Simulation summary

formula	space group	system	experiment	theory	remark	result
TiSiO4	P-6m2	+3% [1-100] uniaxial strain	-	r2SCAN meta-GGA	without LO-TO splitting	highest optical phonon frequency at Γ 1204 1/cm
BeCdZnTe3	P3m1	-	-	SevenNet-0+D3(BJ) (machine-learned potential)	-	compression modulus 47 GPa
Ti3Mo3C2N4	P3m1	-	-	r2SCAN meta-GGA	-	E_f -0.91 eV per atom
TaNbW2	C2/m	ordered, space group C2/m, 67% unlike pairs	-	WC	-	electronic DOS in a window of about ±0.4 eV centered on the Fermi energy 0.659 states/eV per atom
Gd2O2Te	I4/mmm	-	volume 19.67 Å³/atom (diffraction)	DFT (PBE)	-	V/N 20.1 Å^3/atom
YTaO4	P21	-	YTaO4 (P2/c): optical gap 5.1 eV (at an unstated temperature, from absorption and luminescence, on a powder)	DFT (PBE)	-	calculated band gap 3.15 eV
Ta3NbC4	Cmmm	-	-	DFT (PBEsol)	-	V/N 11.0 Å^3/atom
Sn3Si7	R3m	(0001) plane strained biaxially by -1.6%	-	r²SCAN+rVV10	-	V/N 23.5 Å^3/atom
Sn2Ge2S7Se	P3m1	-	-	PBE+D3(BJ)	-	E_f -0.38 eV per atom
CuBr	-	nanosheet	-	HSE06 hybrid DFT	-	calculated lowest direct bandgap 3.246 eV
In2GaSb3	C2221	-	-	PBE+D3	-	E_f -0.13 eV per atom
Ti3Nb3C4	P-3m1	external pressure of 10 GPa	-	vdW-DF	-	electronic DOS in a window of about ±0.2 eV centered on the Fermi energy 0.439 states/eV per atom
α-quartz SiO2	-	-	highest zone-centre phonon 1157 cm⁻¹ (1.5 K, infrared reflectivity fit)	Vashishta (force field)	without LO-TO splitting	highest optical phonon frequency at Γ 576 1/cm
AlNbAs2Br2	-	nanosheet	-	HSE06@PBE	doubtful	valence band maximum below the vacuum level 5.54 eV
BaMnGe	P4/nmm	-	volume 26.93 Å³/atom (diffraction)	MACE-MPA-0 (machine-learned potential)	doubtful: it relaxed to a cell whose proportions differ from the given one's by over 8%	V/N 29.8 Å^3/atom
Zn4SnSiO8	I-4	-	-	r2SCAN meta-GGA	-	V/N 12.3 Å^3/atom
omega-Ta	-	-	-	EAM (force field)	-	elastic constant C11 260.9 GPa; elastic constant C12 162.9 GPa; elastic constant C13 82.39 GPa; elastic constant C33 373.7 GPa; elastic constant C44 -20.34 GPa
LiCdPO4	I-4	(110) plane strained biaxially by +1.6%	-	DFT (PBE)	-	lattice constant c 7.728 Å; mass density 3.636 g/cm^3; average nearest-neighbor distance ⟨dNN⟩ 1.720 Å; shortest Cd nearest-neighbour distance 2.232 Å; longest center-to-vertex distance in the Cd coordination polyhedron 2.236 Å; lattice strain Δd/d0 of the (110) planes -1.629 %
Ge4SSe3	Pm	in the unit cell of Sn4SSe3	-	rev-vdW-DF2	-	calculated lowest direct bandgap 1.088 eV
Zn3Ge3P4I4	Imm2	-	-	DFT (PBE)	-	E_f 0.00 eV per atom
BaSrTi2O6	P4/mmm	-	-	DFT (PBE)	-	V/N 12.7 Å^3/atom
SnO2	P3221	-	SnO2 (P42/mnm): Poisson's ratio 0.29 (single crystal, Voigt-Reuss-Hill average of ultrasonic elastic constants), Debye temperature 570 K; SnO2 (rutile, P42/mnm): longitudinal speed of sound 7.14 km/s (polycrystal), transverse speed of sound 3.84 km/s	DFT (PBE)	-	elastic constant C33 43.87 GPa; elastic constant C44 6.01 GPa; Voigt-Reuss-Hill Poisson ratio ν_VRH 0.368; polycrystalline longitudinal elastic wave velocity vl 2.229 km s⁻¹; speed of sound (shear waves, polycrystal) 1.020 km s⁻¹; Debye temperature ΘD from the average sound velocity 130.7 K
In2Ga2As3Sb	R3m	-1.5% [0001] uniaxial strain	-	SevenNet-l3i5 (machine-learned potential)	-	ΔE vs. the undeformed cell 1.366 meV atom⁻¹; longitudinal stress in uniaxial tension (+) or compression (−) -1.010 GPa
Cu2WS2Se2	-	nanosheet, isotropic in-plane strain of +0.8%	-	HSEsol	doubtful	electron affinity χ 4.14 eV
Mn3CoNi8	P4/mmm	+1.12% shear strain between [001] and [100]	-	SevenNet-l3i5 (machine-learned potential)	-	ΔE vs. the undeformed cell 0.480 meV atom⁻¹; tangential stress 1.223 GPa
As3In2GaSe6Te3	-	sheet, on the lattice of Sb3In2GaSe6Te3	-	HSE06 hybrid DFT	-	calculated lowest direct bandgap 1.320 eV
MnBi	P63/mmc	-	net moment 2.05 μB/atom (at 5 K, by magnetometry, on a single crystal)	DFT-LDA	-	magnetic moment 1.53 μ_B/atom
Na4Au2SbAs	Amm2	(100) plane strained biaxially by +1.5%	-	DFT (PBE)	-	V/N 25.4 Å^3/atom
Sn3Ge5	Cm	-	-	DFT (PBE)	-	electronic DOS in a window of about ±0.2 eV centered on the Fermi energy 0.176 states/eV per atom
TaWSSe3	P3m1	uniaxial ε_[11-20] = -3%, ε⊥ = 0	-	PBE+D3(BJ)	-	average nearest-neighbor distance ⟨dNN⟩ 2.504 Å; shortest W nearest-neighbour distance 2.525 Å; longest center-to-vertex distance in the W coordination polyhedron 2.544 Å
MgZn3S4	P3m1	-3.6% [0001] uniaxial strain	Zn0.75Mg0.25S (alloy, P63mc): band gap 3.95 eV (film, 300 K, optical transmission)	HSE06@PBE	-	calculated band gap 3.54 eV
HfTa2WC4	R3m	(0001) plane strained biaxially by -2%	-	DFT (PBEsol)	-	V/N 10.7 Å^3/atom